formula, space group, system, theory, result, lab value
Na3LiBr4, P-43m, -, vdW-DF, electron effective mass m* 0.42 m_e, -
rhombohedral ordered Al1.5Ga0.5O3, R3, -, PBEsol, calculated band gap 4.77 eV, "Al1.5Ga0.5O3 (alloy, R-3c): band gap = 7.88 eV (film, XPS energy-loss onset)"
trigonal ordered Ge1.5Si0.5C, P3m1, pressure: 3 GPa, rVV10, a-axis lattice constant 3.119 Å; c 10.94 Å; crystallographic density Dx 4.866 g/cc; average distance from each atom to its closest neighbor 2.031 Å; smallest first-neighbour distance of germanium 1.931 Å; first-shell Ge bond distance (max.) 2.509 Å, -
tetragonal RuTiO4, P-421m, -1% isotropic strain within the (100) plane, PBEsol, electronic DOS in a window of about ±0.4 eV centered on the Fermi energy 0.480 states/eV per atom; energy difference ΔE with respect to the unstrained lattice 1.470 meV/atom; half-trace of the in-plane stress tensor (compression negative) -2.149 GPa, -
rhombohedral SnGa3Pt2, R3m, -, PET-MAD-S 1.6 (machine-learned potential), shear modulus (VRH average) 16.91 GPa; VRH-averaged elastic modulus E 48.07 GPa; elastic stiffness coefficient c11 127.7 GPa; elastic stiffness coefficient c12 91.59 GPa; elastic stiffness coefficient c13 90.60 GPa; elastic stiffness coefficient c33 117.8 GPa, -
trigonal PbSiP2, P3m1, -, PBE+D3(BJ), V/N 25.4 Å^3/atom, -
In3Ga2P4As, R3m, at 8 GPa, PBEsol, a-axis lattice constant 3.935 Å; c 48.44 Å; crystallographic density Dx 5.235 g/cc; average distance from each atom to its closest neighbor 2.367 Å; smallest first-neighbour distance of arsenic 2.396 Å; first-shell As bond distance (max.) 2.544 Å, -
trigonal ordered Sn0.5Ge0.25Si0.25, P3m1, -, GFN1-xTB (tight binding), bulk modulus B 65 GPa, -
orthorhombic ordered In0.25Ga0.25Al0.5N, Pmm2, -, r2SCAN, V/N 11.8 Å^3/atom, -
Li2VNbO6, R3, -, r2SCAN, calculated minimum direct band gap 3.103 eV, -
orthorhombic GeSe2 (germanium diselenide), Fdd2, +2.25% isotropic strain within the (001) plane, PBE, first-shell Ge bond distance (max.) 2.417 Å, -
orthorhombic Ge2O3, Cmcm, -, LDA, calculated band gap 2.34 eV, -